Calculated properties

tetragonal Ag2GaGeTe4 [I-4]
functional: optB86b-vdW
density of states within about 0.4 eV of the Fermi level: 0.317 states/eV per atom

tetragonal Ag2AlBSe4 (100) [I-4], 8.6-Å-thick slab
functional: PBEsol
ionization potential: 5.46 eV

tetragonal ZrNbGa [I4/mmm]
functional: r2SCAN+SOC
remark: doubtful: it includes the strain energy of another functional's geometry
formation energy: -0.52 eV per atom

La2Pt6Zn, (0001) film, thickness ≈ 12 Å, indices referred to the ordered cell, Ni substituted for the outermost Pt
functional: mBEEF
density of states within about 0.2 eV of the Fermi level: 0.335 states/eV per atom

TiCo2Al2 [R3m]
functional: LDA
density of states within about 0.2 eV of the Fermi level: 1.088 states/eV per atom
spin polarisation near the Fermi level: -7.27 %
largest spin moment on one atom: 0.502 μB

monoclinic MnBiS2Br [C2/m], neutral missing sulfur atom (VS) (4-fold site), 30-atom simulation cell
functional: LDA
remark: not the ground state
net spin moment of the cell: 30 μB
largest spin moment on one atom: 4.271 μB

Ni7Ge4 [P-6m2], neutral Ni-on-Ge antisite (10-fold site), 33-atom cell
functional: PBEsol
density of states within about 0.4 eV of the Fermi level: 0.619 states/eV per atom

monoclinic Sb2Se3 (010) [P21/m], 4.0-Å-thick slab
functional: HSE06
surface energy: 0.05 J/m²

hexagonal LaRhIn (10-10) [P-62m], 6.5-Å-thick slab
functional: PBEsol
computed band gap: 0.00 eV

monoclinic Ba2BiNbO6 [C2/c]
functional: HISS
computed widest gap near the Fermi level: 3.793 eV
computed gap between filled and empty levels: 3.793 eV
measured: Ba2BiNbO6 (double perovskite, R-3): band gap 2.8 eV (film, 300 K, UV-vis-NIR absorption)

orthorhombic PdNi2B [Cmcm]
functional: HSE06
remark: doubtful: it relaxed to a cell whose proportions differ from the given one's by over 8%
density of states within about 0.4 eV of the Fermi level: 0.366 states/eV per atom

rhombohedral La8GeTe4S3 [R-3m]
functional: r2SCAN
lattice constant a: 8.723 Å
lattice constant c: 22.20 Å

MgIn8, (001) film, ca. 10 Å thick, outermost indium exchanged for gallium
functional: GAM
remark: doubtful
density of states within about 0.2 eV of the Fermi level: 0.284 states/eV per atom

monoclinic Hf2ZrVSe8 [P2/m]
functional: PBEsol+DMFT
largest lasting moment of a d shell in the paramagnet: 1.301 μB
largest instantaneous moment of a d shell: 2.075 μB

orthorhombic La2Au3Cu [Pmm2], cadmium replacing gold (CdAu) (next to 3 Au), substitution level 1/12
functional: SG4
density of states within about 0.4 eV of the Fermi level: 0.705 states/eV per atom

half-Heusler TmNiSb
functional: PBEsol
lattice constant a: 6.256 Å
density: 9.477 g/cm³
mean distance to the nearest neighbour: 2.709 Å
shortest distance between two atoms: 2.709 Å
measured: a = 6.241 Å (half-Heusler (MgAgAs-type))

monoclinic As2Se3 [C2/m], scandium replacing arsenic (ScAs) (6-fold site), substitution level 1/12
functional: LDA
remark: doubtful: it includes the strain energy of another functional's geometry
substitution energy: -3.87 eV

rhombohedral Ti2W2C3 [R3m], niobium replacing titanium (NbTi) (3-fold site), substitution level 1/8
functional: vdW-DF3-opt1
remark: doubtful: it includes the strain energy of another functional's geometry
substitution energy: 0.28 eV

Y2PtTe [R3m], (11-20) surface, 8.3 Å film
functional: PBEsol
density of states within about 0.2 eV of the Fermi level: 0.423 states/eV per atom

orthorhombic Ag2GeTe3 (110) [Cmc21], 19.8-Å-thick slab
functional: PBEsol
electron affinity: 4.54 eV

tetragonal Hf3Rh2Co [P4/mmm]
functional: PET-OMat-S (machine-learned potential)
bulk modulus: 170 GPa

NdCoSi3 [I4mm], (100) surface, 8.1 Å film
functional: PBEsol
mean distance to the nearest neighbour: 2.370 Å
distance between the film's outermost nuclei: 6.190 Å
shortest distance between two atoms: 2.180 Å

tetragonal Ta2Pt9Ni [P4/mmm]
functional: BEEF-vdW
density of states within about 0.4 eV of the Fermi level: 0.718 states/eV per atom
spin polarisation near the Fermi level: -26.64 %
largest spin moment on one atom: 0.638 μB

monoclinic LiTlZnSe2 [C2/m]
functional: HSE12+SOC
computed smallest direct gap: 2.372 eV